| formula | symmetry | case | measured | theory | remark | result |
|---|---|---|---|---|---|---|
| orthorhombic RbTl3Ta2S2Br10 | Pmm2, No. 25 | - | - | TPSS | - | computed energy band gap 1.67 eV |
| cubic Zr2MoRh | Fm-3m, No. 225 | neutral molybdenum-on-rhodium antisite, pure-element reservoirs, 32-atom supercell | - | LAK | doubtful: it includes the strain energy of another functional's geometry | energy of formation 2.58 eV |
| tetragonal VPt7 | I4/mmm, No. 139 | - | - | DFT (PBEsol) | - | lowest optical phonon frequency at Γ (imaginary shown as negative) 84.05 cm^-1 |
| VMo | P4/nmm | (001) surface, 12.2 Å film | - | MS-B86bl | doubtful: the cells may differ in a second way, such as a distortion that only some of them made, so their differences needn't come from the stated change | DOS within ~0.2 eV of EF 1.286 states/eV per atom |
| tetragonal IrCo | I41/amd, No. 141 | (001) face, 3.7 Å slab | - | rVV10 | - | DOS within ~0.2 eV of EF 1.840 states/eV per atom; spin polarisation near the Fermi level -22.75 %; maximum local spin moment 1.072 μB |
| Ba2CaTaO6 | C2/m | - | - | TM | - | DOS within ~0.4 eV of EF 0.867 states/eV per atom |
| cubic HfRhPdSn | F-43m, No. 216 | (110) face, 6.9 Å slab | - | r2SCAN+SOC | - | DOS within ~0.2 eV of EF 0.560 states/eV per atom |
| orthorhombic Co7CuAg2 | Amm2, No. 38 | - | - | DFT (r2SCAN) | - | formation energy 0.20 eV atom⁻¹ |
| tetragonal Al3AsSb2 | I-4m2, No. 119 | - | - | PET-OMAD-S (machine-learned potential) | - | formation energy -0.20 eV atom⁻¹ |
| monoclinic K2N2Cl | C2/m, No. 12 | - | - | DFT (r2SCAN) | - | DOS within ~0.2 eV of EF 0.523 states/eV per atom |
| trigonal Sn5Ge7 | P3m1, No. 156 | neutral germanium vacancy (site 2 of 7), Sn-rich environment, 36 atoms per supercell | - | MACE-MPA-0 (machine-learned potential) | - | energy of formation 1.49 eV |
| Au3SnSb2 | I4/mmm | neutral Au vacancy (next to 2 Sb and 4 Sn), 30-atom cell | - | DFT-LDA | - | DOS within ~0.4 eV of EF 0.485 states/eV per atom |
| monoclinic Zr2NiCu | P21/m, No. 11 | - | - | BLYP | - | DOS within ~0.2 eV of EF 0.865 states/eV per atom |
| monoclinic ZrTeSe4 | P2/m, No. 10 | scandium substitutional on zirconium, 1 of 4 replaced | - | r2SCAN+D3(BJ) | - | unit-cell parameter a 6.094 Å; cell length b 3.833 Å; unit cell dimension c 6.800 Å; average nearest-neighbor distance at the 6-coordinate dopant site 2.718 Å; relative variation of the volume per atom -1.343 % |
| tetragonal MnNi5P | P4/mmm, No. 123 | neutral native nickel interstitial, pure-element reservoirs, 28-atom supercell | - | PET-OMat-S (machine-learned potential) | - | energy of formation 0.82 eV |
| Cs2LiMnO4 | Cmc21 | Cl substituting for O (site 2 of 3), 1 in 16 | - | hybrid DFT (HSE06) | - | unit-cell parameter a 6.043 Å; cell length b 12.59 Å; unit cell dimension c 8.421 Å; relative variation of the volume per atom 6.212 % |
| rhombohedral thorium nitride fluoride (ThNF) | R-3m, No. 166 | - | band gap = 3.0 eV (approximate experimental value) | sX-LDA | - | computed lowest direct band-gap energy E_dir 2.906 eV |
| hexagonal Sr5Ca | P-62m, No. 189 | - | - | HISS | - | c33 30.98 GPa; c44 5.11 GPa; VRH Poisson's ratio 0.277; longitudinal sound speed in the polycrystalline material 2.973 km/s; transverse acoustic velocity vT in polycrystalline form 1.651 km/s; elastic Debye temperature θD 143.0 K |
| Cu4Cd2Si2TeSe7 | Cm | - | - | DFT (r2SCAN) | - | mean Te–neighbor distance (4 nearest neighbors) 2.565 Å; mean Se–neighbor distance (4 nearest neighbors) 2.476 Å |
| monoclinic Ag2HgGeS3Te | Cm, No. 8 | (010) face, 8.0 Å slab | - | mBEEF | doubtful: it includes the strain energy of another functional's geometry | surface formation energy 0.15 J m-2 |
| rhombohedral InRhF6 | R-3, No. 148 | ruthenium substitutional on rhodium, 1 of 4 replaced | - | LDA+U | - | computed electronic gap between occupied and empty levels 0.000 eV |
| Fe2GaAl | Pm-3m | neutral Al vacancy (site 2 of 2), 32-atom cell | - | PBEsol+DMFT | - | largest paramagnetic-state d-shell local moment at long times 1.748 μB; instantaneous d-shell moment (maximum over sites) 2.300 μB |
| triclinic Au3In2Sb2 | P-1, No. 2 | - | - | MS0 | - | DOS within ~0.4 eV of EF 0.364 states/eV per atom |
| monoclinic PdAu3Al | C2/m, No. 12 | - | - | DFT-LDA | - | DOS within ~0.4 eV of EF 0.305 states/eV per atom |
| hexagonal Sc2PBi | P63/mmc, No. 194 | - | - | DFT (PBEsol) | - | bulk modulus B0 82 GPa |
| orthorhombic Cd2HgSe2Te | Imm2, No. 44 | (010) face, 11.1 Å slab | - | HSE12+SOC | - | computed energy band gap 1.64 eV |
| tetragonal Au4In5Sn3 | I-42m, No. 121 | - | - | BEEF-vdW | doubtful: it includes the strain energy of another functional's geometry | formation energy -0.12 eV atom⁻¹ |
| tetragonal TiPd7 | I4/mmm, No. 139 | (100) face, 9.7 Å slab | - | DFT (r2SCAN) | - | average nearest-neighbor distance 2.666 Å; film thickness (nucleus to nucleus) 7.921 Å; separation of the closest pair of atoms 2.552 Å |
| trigonal Fe2Co3Ga | P-3m1, No. 164 | (10-10) face, 3.4 Å slab | - | DFT (PBEsol) | - | work function Φ 4.45 eV |
| monoclinic ordered ScSbSe0.5S2.5 | Pm, No. 6 | - | - | r2SCAN+rVV10 | - | formation energy -1.26 eV atom⁻¹ |
| trigonal Ca3Cu2Zn2P4 | P-3m1, No. 164 | germanium substitutional on phosphorus (3-fold site), 1 of 12 replaced | - | DFT (r2SCAN) | - | unit-cell parameter a 4.016 Å; unit cell dimension c 14.83 Å; average nearest-neighbor distance at the 3-coordinate dopant site 2.380 Å; relative variation of the volume per atom 1.150 % |
| LaBiO2Se | P21/m | (010) surface, 6.1 Å film | - | SevenNet-l3i5 (machine-learned potential) | - | surface formation energy 0.59 J m-2 |